First-principles data

When PbSe (Fm-3m) is measured, the C44 is 15.91 GPa (298 K). According to r2SCAN, rock-salt lead monoselenide (Fm-3m) has a c44 of 18.2 GPa and a c66 of 18.2 GPa. According to PBE0, distorted-rutile niobium(IV) oxide (I4_1/a) (remark: of the electrons alone, at long wavelengths) has a refractive index of 2.58 and a n_max − n_min of 0.298. As measured, YbAgGe (P-62m) has a volume of 19.81 Å³/atom (diffraction). According to HSE06+D3, YbAgGe (P-62m) has a mean atomic volume of 20.1 A^3/atom. In experiments on MnSiO3 (P-1), the formation enthalpy is -315.7 kcal/mol (298 K, crystalline). According to PBEsol, MnSiO3 (P21/c) has an E_f of -2.21 eV/atom.